tetragonal Ba2TiVO6 (space group P4/mmm, No. 123), double counting: following, kelvin: 600 by PBEsol+DMFT at 600 K → magnetic-ion PDOS normalized to the total DOS at the poorer DMFT gap edge (0 when the gap is absent or determined by a wide band) 0.0 %
CoZr2S3Cl (space group P-3m1) by the learned potential PET-OMATPES, at its own relaxed structure and not DFT's → MLIP-optimized volume 19.76 A^3/atom, formation energy from geometry optimization with a machine learning interatomic potential alone -1.428 eV atom⁻¹, energy relative to competing phases after MLIP-only relaxation 184 meV atom⁻¹
cubic Cs2NaBiBr6 (space group Fm-3m, No. 225) by DFT (r2SCAN) → ion-clamped dielectric constant (r²SCAN) 3.35
monoclinic iron(II,III) oxide (Fe3O4) (space group C2/m, No. 12) by r2SCAN+U → maximum local magnetic moment 3.92 μB, μ_0M_s 0.61 T, energetic preference for ferromagnetism over the lowest-lying alternative ordering -183 meV per magnetic atom [observed: Fe3O4 (Fd-3m): ordered moment = 3.6 μB (single crystal, for Fe, 298 K, B (octahedral) site, possibly 1.2% Ti, room temperature uncertain); Fe3O4 (spinel, Fd-3m): saturation magnetisation = 0.6 T (293 K)]
trigonal K3AuSn2O3 (space group P-3m1, No. 164) by vdW-DF3-opt2 → mass density 4.67 g cm⁻³, energy above the convex hull of competing phases 46 meV atom⁻¹
orthorhombic MoAlSi (space group Fdd2, No. 43) by DFT (r2SCAN) → ΔE_f -0.39 eV atom⁻¹
W6FeP2 (space group P-4m2), no spin by DFT (r2SCAN) → average volume per atom 14.6 A^3/atom
orthorhombic GdZn2In (space group Pmma, No. 51) by DFT (r2SCAN) → maximum local magnetic moment 7.20 μB, μ_0M_s 0.00 T, magnitude of the spin polarization at the Fermi level 0.0 %, energetic preference for ferromagnetism over the lowest-lying alternative ordering -26 meV per magnetic atom
BeF2 (space group P4122) by DFT (r2SCAN) → average volume per atom 12.7 A^3/atom [observed: BeF2 (P6222): volume = 12.43 Å³/atom (diffraction)]
Li2Pd2PtS4 (space group C2/m) by r2SCAN+rVV10 → magnetization M 0.00 μB/atom
tetragonal Ca2MnGe2 (space group P4/mbm, No. 127) by DFT (PBE) → maximum local magnetic moment 3.52 μB, μ_0M_s 0.00 T, magnitude of the spin polarization at the Fermi level 0.0 %, energetic preference for ferromagnetism over the lowest-lying alternative ordering -57 meV per magnetic atom
FeNbI6 (space group C2) by r2SCAN+U → mass density 4.82 g cm⁻³, energy above the convex hull of competing phases 17 meV atom⁻¹
cubic K2NaMoF6 (space group Fm-3m, No. 225) by DFT (r2SCAN) → average volume per atom 15.3 A^3/atom [observed: volume = 15.36 Å³/atom (diffraction)]
MnO(OH) (space group C2/c) by r2SCAN+U → mass density 3.67 g cm⁻³ [observed: MnO(OH) (phase not stated): density = 4.3 g/cm³]
tetragonal Np2Se4S (space group P42/nmc, No. 137) by r2SCAN+rVV10 → mass density 8.67 g cm⁻³, energy above the convex hull of competing phases -4 meV atom⁻¹, cohesive energy per atom 4.86 eV atom⁻¹, DOS(E_F) 0.75 per eV per atom
monoclinic FrCs2AgAt4 (space group Cm, No. 8) by r2SCAN+rVV10 → magnetization M 0.00 μB/atom